Calculated properties

Hg6S3Se2Te (space group R3m)
functional: PBEsol
remark: without LO-TO splitting
ω_max(Γ): 269 cm-1

Ca3BaS4 (space group Cmmm)
functional: CAM-B3LYP
calculated bandgap: 6.11 eV

KTaO3 (space group Pm-3m), +2.4% uniaxial strain along [001]
functional: r2SCAN
remark: without LO-TO splitting
ω_max(Γ): 531 cm-1
observed: unstrained KTaO3 (Pm-3m): highest zone-centre phonon 543 cm⁻¹ (powder, 300 K, infrared reflectivity)

CaB2HfO6 (space group R-3c), (0001) plane strained biaxially by -3.6%, remaining dimensions unchanged
functional: r2SCAN
remark: without LO-TO splitting
ω_max(Γ): 1317 cm-1

Al5Mo3 (space group Fmm2), cell parameters taken from Ti3Al5
functional: PBEsol
D(E) averaged from about 0.2 eV below to about 0.2 eV above EF: 0.512 states/eV per atom

Y2Se3 (space group C2/m), biaxial ε∥ = -1.5%, (001) plane
functional: WC
calculated bandgap: 1.10 eV

Zn3CdMgO5 (space group R3m)
functional: PBEsol
remark: without LO-TO splitting
ω_max(Γ): 614 cm-1

TiMg6O8 (space group Fm-3m), uniaxial [001] strain of -0.75%
functional: PBEsol
frequency of the lowest Γ-point optical mode (negative values denote imaginary frequencies): 191.3 cm-1

Pb5S3Se2 (space group R-3m), uniaxial ε_[0001] = -4.5%, ε⊥ = 0
functional: CAM-B3LYP
calculated minimum direct band gap: 2.994 eV
E(ε) − E(0): 15.63 meV atom⁻¹
axial stress under uniaxial loading (tensile positive): -3.969 GPa

NbPd3Zn2 (space group P4/mmm)
functional: PBEsol
formation enthalpy: -0.51 eV per atom

Mg5PdZn (space group P4/mmm)
functional: SG4
stiffness matrix element C33: 66.47 GPa
stiffness matrix element C44: 41.97 GPa
Poisson's ratio νH in the Hill approximation: 0.268
longitudinal wave velocity of the polycrystalline aggregate: 5.088 km s⁻¹
vt (polycrystal): 2.866 km s⁻¹
elastic Debye temperature θD: 350.8 K

AuAg3Te2 (space group R32)
functional: r2SCAN
formation enthalpy: -0.04 eV per atom

InAgCl4 (space group I-4), at p = 3 GPa
functional: PET-MAD-S 1.6+D3(BJ) (machine-learned potential)
frequency of the lowest Γ-point optical mode (negative values denote imaginary frequencies): 37.26 cm-1

cubic CdS (space group F-43m), uniaxial [001] strain of +1%
functional: HSE06
calculated minimum direct band gap: 1.887 eV
observed: unstrained CdS (cubic, F-43m): band gap 2.41 eV

ZnLiSeCl (space group R3m)
functional: rSCAN
remark: doubtful: it includes the strain energy of another functional's geometry
formation enthalpy: -1.38 eV per atom

K2GeSnBi2 (space group P3m1)
functional: optB86b-vdW
V/N: 36.2 Å3/atom

SnSi3 (space group P-4m2)
functional: PET-OMAD-S (machine-learned potential)
V/N: 23.2 Å3/atom

SnCd3SeTe3 (space group R3m), on the lattice of SnGe3SeTe3
functional: vdW-DF3-opt2
D(E) averaged from about 0.2 eV below to about 0.2 eV above EF: 0.161 states/eV per atom

LaCaNaBr6 (space group P3), (11-20) plane strained biaxially by -2.25%, remaining dimensions unchanged
functional: PBEsol
frequency of the lowest Γ-point optical mode (negative values denote imaginary frequencies): 43.92 cm-1
relative permittivity εr (electronic contribution, averaged over directions): 4.414
n_avg (long-wavelength limit, mean over directions): 2.101

TiGeO4 (space group Cmmm), uniaxial [001] strain of +1.5%
functional: BLYP
calculated bandgap: 0.88 eV

Ruddlesden-Popper TiSr2O4, biaxial ε∥ = +0.5%, (110) plane
functional: PBEsol
V/N: 13.5 Å3/atom
observed: unstrained TiSr2O4 (I4/mmm): volume 13.58 Å³/atom (diffraction)

K2H2Se (space group C2/c), cell parameters taken from K2H2Te
functional: PBEsol+SOC
frequency of the lowest Γ-point optical mode (negative values denote imaginary frequencies): -131.2 cm-1

Zr2C (space group P-31m)
functional: PET-OMat-S (machine-learned potential)
V/N: 16.9 Å3/atom

SrMg2TeO6 (space group R-3), at 5 GPa
functional: PBEsol
remark: without LO-TO splitting
ω_max(Γ): 752 cm-1

FeYOSe2 (space group C2/m)
functional: PBEsol+SOC
D(E) averaged from about 0.4 eV below to about 0.4 eV above EF: 0.739 states/eV per atom
largest on-site spin moment: 1.466 μ_B
largest single-atom μ_orb (magnitude): 0.140 μ_B

In7Sb2 (space group P-31m)
functional: PBEsol
calculated density: 7.429 g/cm3
mean nearest-neighbor separation: 3.241 angstrom
a-axis lattice constant: 5.622 angstrom
c lattice constant: 8.551 angstrom
mean bond length between the Sb site and its 12 nearest neighbours: 3.321 angstrom

ZnTaNb6 (space group I4/mmm)
functional: HSEsol
calculated bandgap: 0.00 eV

ScLaPS (space group R3m), cell parameters taken from LaYPS
functional: HSE06
D(E) averaged from about 0.2 eV below to about 0.2 eV above EF: 0.345 states/eV per atom
⟨vF⟩: 6.439 10⁵ m/s

W5Mo3 (space group C2)
functional: PBEsol
elastic Debye temperature θD: 393.6 K

Ag4TeS7 (space group P1), biaxial ε∥ = +2.4%, (001) plane
functional: r2SCAN
calculated bandgap: 1.64 eV

NbO (space group Pm-3m), uniaxial [111] strain of +1%
functional: HSE12s
V/N: 12.3 Å3/atom
observed: unstrained NbO (Pm-3m): volume 12.44 Å³/atom (diffraction)

GaZnAgTi (space group P4mm)
functional: r2SCAN
electron-phonon resistivity at 300 K: 18.1 uOhm cm